First-principles data

With PW91, we obtain for monoclinic Bi2Cs3 in C2/c, monoclinic a theoretical energy gap of 0.0 eV. Calculations on La2TiCoO6 in Fm-3m with SevenNet-l3i5 (machine-learned potential) yield a mean atomic volume of 12 Å³/atom. Calculations on trigonal Ga3In2YSc3N9 in P31m, trigonal (-1% uniaxial strain along [1-100]) with PBEsol yield an a-axis lattice constant of 5.470 Å, a lattice parameter c of 7.720 Å, a mass per unit volume of 6.500 g cm⁻³, an average nearest-neighbor distance of 2.167 Å, a distance from gallium to the closest atom in its first coordination shell of 2.062 Å and a d_max from Ga to its first coordination shell of 2.263 Å. Calculations on Ga3N2P in P3m1 with optB86b-vdW (remark: doubtful: it includes the strain energy of another functional's geometry) yield a formation enthalpy of -0.3 eV atom⁻¹. With SevenNet-0 (machine-learned potential), we obtain for Ag4HfSe2S2 in P-421m a bulk modulus of 38 GPa. With r2SCAN+rVV10, we obtain for hexagonal ReMoTe4 in P-6m2, hexagonal (remark: doubtful: the cell isn't fully relaxed) an electronic density of states near the Fermi level (within about 0.2 eV) of 0.353 states/eV per atom, a spin polarisation in the vicinity of the Fermi level of 59.04 % and a highest spin magnetic moment among all atomic sites of 0.844 Bohr magnetons. With LDA+U, we obtain for KCrS2 in R-3m (spins ferromagnetic) a total magnetic moment per atom of 0.8 μB per atom. With PBE+U, we obtain for trigonal CoRu2Ba3O9 in P-3m1, trigonal a mean atomic volume of 14 Å³/atom. With PBE, we obtain for cubic AgNbSr2O6 in Fm-3m, cubic a mass per unit volume of 5.660 g cm⁻³, an average nearest-neighbor distance of 2.174 Å, an a-axis lattice constant of 8.213 Å and an avg. NN distance at the Ag site (6 neighbors) of 2.136 Å. With PBE, we obtain for trigonal AlScN2 in P3m1, trigonal (on the lattice of GaAlN2) an average nearest-neighbor distance of 1.884 Å and an avg. NN distance at the Sc site (4 neighbors) of 1.996 Å. Measurements on unstrained SiC (R3m) find a volume of 10.36 Å³/atom (diffraction). With GFN1-xTB (tight binding), we obtain for 4H-silicon carbide (-0.8% biaxial strain in the (0001) plane) a mean atomic volume of 11 Å³/atom. With PBEsol, we obtain for trigonal CrMo2Hf3N6 in P3m1, trigonal (+2% uniaxial strain along [11-20]) (remark: not the ground state) a total magnetic moment per atom of 0.2 μB per atom. Calculations on CsCl-type CdSc with RPBE yield a mean atomic volume of 23 Å³/atom. With MACE-MPA-0 (machine-learned potential), we obtain for rhombohedral Al2Ga5P2As5 in R3m, rhombohedral a mean atomic volume of 23 Å³/atom. Calculations on rhombohedral AlInO3 in R32, rhombohedral (-1.2% biaxial strain in the (10-10) plane) with MACE-MPA-0+D3(BJ) (machine-learned potential) yield a mean atomic volume of 11 Å³/atom. Calculations on monoclinic VMo2TiTe8 in Pm, monoclinic (-1.2% biaxial strain in the (001) plane) with vdW-DF-cx yield a theoretical energy gap of 0.0 eV. With AM05, we obtain for trigonal AlGaInSb3 in P3m1, trigonal a mean atomic volume of 31 Å³/atom. Calculations on orthorhombic Al4ZnNiMn2 in Pmmm, orthorhombic with PBE yield a total magnetic moment per atom of 0.6 μB per atom. Calculations on tetragonal HfAl2BaO6 in P4/mmm, tetragonal with r²SCAN yield an a-axis lattice constant of 3.735 Å, a lattice parameter c of 7.439 Å, a mass per unit volume of 7.454 g cm⁻³ and an average nearest-neighbor distance of 1.990 Å. Calculations on Ag11CuSn4 in Pmm2 (+2.4% biaxial strain in the (001) plane) with PET-MAD-S 1.6 (machine-learned potential) yield a mean atomic volume of 19 Å³/atom. With PBE+D3(BJ), we obtain for PbFCl-type calcium hydride bromide (-1% biaxial strain in the (001) plane) a relative change in the (001) interplanar spacing of 1.836 %. With rigid-ion Morse (force field), we obtain for rhombohedral BTO (+1.5% uniaxial strain along [0001]) (remark: doubtful) an energy relative to the unstrained structure of 2.704 meV/atom and a σ_uniaxial (tensile > 0) of 4.508 GPa. As measured, unstrained LiBiO3 (Pccn) has an optical gap of 1.7 eV (diffuse reflectance). With PBE, we obtain for monoclinic LiBiO3 (lithium bismuthate) in C2/c, monoclinic (on the lattice of LiNbO3) a theoretical lowest direct band-gap energy E_dir of 1.464 eV. Experiment gives unstrained CdS (sphalerite, F-43m) a band gap of 2.42 eV (298 K). Calculations on hexagonal CdS (cadmium sulphide) in P6_3mc, hexagonal (+1.5% biaxial strain in the (10-10) plane, other dimensions held) with HSE06@PBE yield a theoretical energy gap of 1.9 eV. With PBE, we obtain for an atomically thin sheet of MoW3S7Te (-2.4% biaxial strain in its plane) a directional harmonic mean hole mass ⟨1/mh*⟩⁻¹ of 5.530 m_0, an energy relative to the unstrained structure of 18.64 meV/atom and a mean in-plane stress (σxx + σyy)/2 (negative in compression) of -4.239 N/m. Calculations on hcp magnesium with r²SCAN yield an electronic density of states near the Fermi level (within about 0.2 eV) of 0.334 states/eV per atom. Calculations on ScPbPBr2 in P-6m2 with r2SCAN+rVV10 (remark: doubtful) yield an average electron effective mass of 1.73 m_0. When unstrained TiO2 (P42/mnm) is measured, the volume is 10.40 Å³/atom (diffraction). With r²SCAN, we obtain for rutile titanium dioxide (+2% uniaxial strain along [001]) a mean atomic volume of 11 Å³/atom. With LAK, we obtain for orthorhombic VNb3O8 in Cmmm, orthorhombic (remark: doubtful: it includes the strain energy of another functional's geometry) a formation enthalpy of -2.9 eV atom⁻¹. With HSE06@PBE, we obtain for hexagonal MgS (magnesium sulfide) in P6_3mc, hexagonal (-1.2% biaxial strain in the (0001) plane) a theoretical energy gap of 4.7 eV. As measured, Mn0.5Cr0.5O2 (alloy, orthorhombically distorted rutile, CaCl2 type, Pnnm) at ambient pressure has a saturation moment per atom of 0.107 μB. Calculations on orthorhombic MnCrO4 in Cmmm, orthorhombic (at 15 GPa) with r²SCAN yield a total magnetic moment per atom of 0.2 μB per atom. With GLLB-SC, we obtain for rhombohedral Li8PbO6 (octalithium plumbate) in R-3, rhombohedral (+6.75% shear strain between [1-100] and [0001]) (remark: doubtful) a directional harmonic mean hole mass ⟨1/mh*⟩⁻¹ of 2.523 m_0.